Simulation summary

At the r²SCAN+rVV10 level, Y7Ir5Te8 (Amm2, No. 38) shows a ΔEf of -1.16 eV/atom. At the r²SCAN+rVV10 level, RbSc2F7 (I4/mmm, No. 139) shows an average volume per atom of 13.1 Å³/atom. At the DFT (r2SCAN) level, VW2Be3 (P63/mmc, No. 194) shows a net magnetization of 0.18 Bohr magnetons per atom. According to DFT (r2SCAN), high-temperature monoclinic BiPO4 has an average volume per atom of 13.6 Å³/atom. Experiment gives it a volume of 13.44 Å³/atom (diffraction).